Ga4P2AsSb [Amm2] (on the lattice of In4P2AsSb) was studied in PET-OMat-S (machine-learned potential), where its bulk modulus B$_{0}$ equals 17 GPa.
Within DFT-PBE, Al$_{2}$FeLa$_{3}$O$_{9}$ [P$\bar{3}$m1] (+3.6% [1$\bar{1}$00]/[11$\bar{2}$0] shear strain) (remark: doubtful) is found to have a density of states N(E) averaged over approximately E$_{F}$ ± 0.4 eV of 0.340 states/eV per atom and a spin polarisation near the Fermi level of -34.00 %.
Within DFT-PBEsol, AuNaO [Cmme] is found to have a Debye temperature Θ$_{D}$ from the average sound velocity of 122.7 K.
Within DFT (LDA), ordered Sn$_{0.5}$Ge$_{0.5}$ [P6$_{3}$mc] is found to have a V/N of 27.6 Å3/atom.
A sheet of TiSn2S6 (+2.25% biaxial strain in its plane) was studied in PET-OMAD-S (machine-learned potential), where its E$_{strain}$ equals 9.288 meV atom⁻¹ and its mean in-plane stress (σ$_{xx}$ + σ$_{yy}$)/2 (negative in compression) equals 1.707 N/m.
Within revPBE, a nanosheet of Cl$_{2}$Pb is found to have an ionization potential of 7.23 eV.
Zn2SeTe [R3m] was studied in rev-vdW-DF2, where its V/N equals 26.0 Å3/atom.
Within HSE06@PBE, antifluorite Li2S [Fm-3m] is found to have a theoretical band-gap energy of 4.34 eV.
Within rigid-ion Morse (force field), AlLiO$_{6}$Sn$_{2}$ [R3] is found to have an elastic stiffness c44 of 56.82 GPa, a Poisson's ratio (Voigt–Reuss–Hill average) of 0.313, a polycrystalline longitudinal elastic wave velocity v$_{l}$ of 6.796 km/s, a v$_{t}$ (polycrystal) of 3.547 km/s and a Debye temperature Θ$_{D}$ from the average sound velocity of 538.6 K.
Within hybrid DFT (HSE06), ordered Ga$_{0.5}$Al$_{0.5}$Bi [P$\bar{4}$m2] (using the GaAlSb$_{2}$ cell parameters) is found to have a theoretical band-gap energy of 0.00 eV.
CdZnPt2F12 [P-1] (-4.5% biaxial strain in the (001) plane, other dimensions held) was studied in HSE06@PBE, where its theoretical lowest direct band-gap energy E$_{dir}$ equals 4.261 eV.
Within SevenNet-l3i5 (machine-learned potential), Na$_{2}$O$_{6}$TiW [R3] (-1% axial strain in the [11$\bar{2}$0] direction) is found to have an E$_{strain}$ of 0.639 meV atom⁻¹ and a uniaxial stress (tension positive) of -1.768 GPa.
wurtzite CSi ((0001)-plane biaxial strain: +0.75%) was studied in DFT (r2SCAN), where its E$_{strain}$ equals 1.982 meV atom⁻¹ and its average in-plane normal stress (+ tensile, − compressive) equals 4.572 GPa.
Within PET-MAD-S 1.6 (machine-learned potential), O$_{5}$Ta$_{2}$ [Cmmm] is found to have a frequency of the lowest Γ-point optical mode (negative values denote imaginary frequencies) of -25.52 1/cm.
Within DFT-PBEsol, C15 ScAl2 [Fd-3m] (at 3 GPa) is found to have an a-axis length of 7.454 Å, a ρ$_{calc}$ of 3.173 g/cc, a nearest-neighbor distance averaged over all atoms of 2.787 Å, a shortest Al–X distance (X in the first shell) of 2.635 Å, a largest Al–ligand distance in the first coordination shell of 2.635 Å and a relative change in volume ΔV/V$_{0}$ of -3.003 %. As measured, ScAl2 (Fd-3m) at ambient pressure has a = 7.58 Å (powder XRD) and a density of 3.017 g/cm³ (X-ray density).
Ga6PAs5 [P3m1] (-1.2% biaxial strain in the (10-10) plane) was studied in DFT (r2SCAN), where its V/N equals 21.9 Å3/atom.
Within PET-OMat-S (machine-learned potential), ZrV2TaSi8 [C222] is found to have a V/N of 14.3 Å3/atom.
Within DFT-PBEsol, FeNiPt$_{2}$ [P4/mmm] is found to have a ΔH$_{f}$ of -0.19 eV/atom.
Within DFT-PBE, stannite Cu2CdSiTe4 [I-42m] (+0.8% uniaxial strain along [110]) is found to have a theoretical lowest direct band-gap energy E$_{dir}$ of 0.402 eV.
Within DFT-PBEsol, AgNi [P$\bar{6}$m2] is found to have a mean Fermi speed of 2.860 10⁵ m/s.
GeO$_{4}$Zr [P2$_{1}$/m] was studied in DFT (LDA), where its harmonic average of the effective mass of holes over crystal directions equals 1.838 m0.
ordered Mg$_{0.5}$Zn$_{0.5}$O [R$\bar{3}$m] ((0001)-plane biaxial strain: +2%) was studied in DFT-PBE, where its a-axis length equals 3.098 Å, its c equals 29.39 Å, its ρ$_{calc}$ equals 4.963 g/cc, its nearest-neighbor distance averaged over all atoms equals 2.158 Å, its shortest Zn–X distance (X in the first shell) equals 2.178 Å and its largest Zn–ligand distance in the first coordination shell equals 2.188 Å.
FeMnNiPt [P4mm] was studied in DFT (r2SCAN) (remark: not the ground state), where its V/N equals 13.4 Å3/atom.
Pb$_{4}$Se$_{4}$SnTe [R3m] was studied in rev-vdW-DF2, where its ΔH$_{f}$ equals -0.52 eV/atom.
Si$_{2}$Sn [Imma] was studied in DFT-PBEsol, where its ρ$_{calc}$ equals 4.025 g/cc, its nearest-neighbor distance averaged over all atoms equals 2.430 Å, its a-axis length equals 4.026 Å, its b equals 12.32 Å, its c equals 5.817 Å and its average distance from the Sn site to its 4 nearest neighbors equals 2.675 Å.
BiCuO$_{2}$ [P4mm] was studied in PBE+D3(BJ), where its ΔH$_{f}$ equals -0.67 eV/atom.
AlIn$_{5}$Sb$_{6}$ [P$\bar{4}$m2] was studied in DFT-PBEsol, where its V/N equals 33.8 Å3/atom.
Within PET-MAD-S 1.6 (machine-learned potential), ordered Mg$_{0.5}$Zn$_{0.5}$ [P$\bar{6}$m2] ((0001)-plane biaxial strain: +0.75%) is found to have an E$_{strain}$ of 0.622 meV atom⁻¹ and an average in-plane normal stress (+ tensile, − compressive) of 0.729 GPa.
ZnSe [P4/nmm] was studied in PBE+D4, where its V/N equals 21.7 Å3/atom. As measured, ZnSe (F-43m) has a volume of 22.55 Å³/atom (diffraction).
AuCu$_{3}$O$_{2}$ [R$\bar{3}$m] was studied in DFT-PBEsol, where its frequency of the lowest Γ-point optical mode (negative values denote imaginary frequencies) equals 65.66 1/cm.
Within DFT (r2SCAN), Cd2ZnSeTe2 [P3m1] is found to have a shear modulus (VRH average) of 17.68 GPa, a VRH Young's modulus of 47.11 GPa, an elastic stiffness c11 of 74.21 GPa, an elastic stiffness c12 of 34.04 GPa and an elastic stiffness c13 of 30.78 GPa.
Mn3Co2Pt5 [P2/m] (+2.25% shear strain between [001] and [010]) was studied in SevenNet-l3i5 (machine-learned potential), where its E$_{strain}$ equals 1.698 meV atom⁻¹ and its shear stress component equals 1.721 GPa.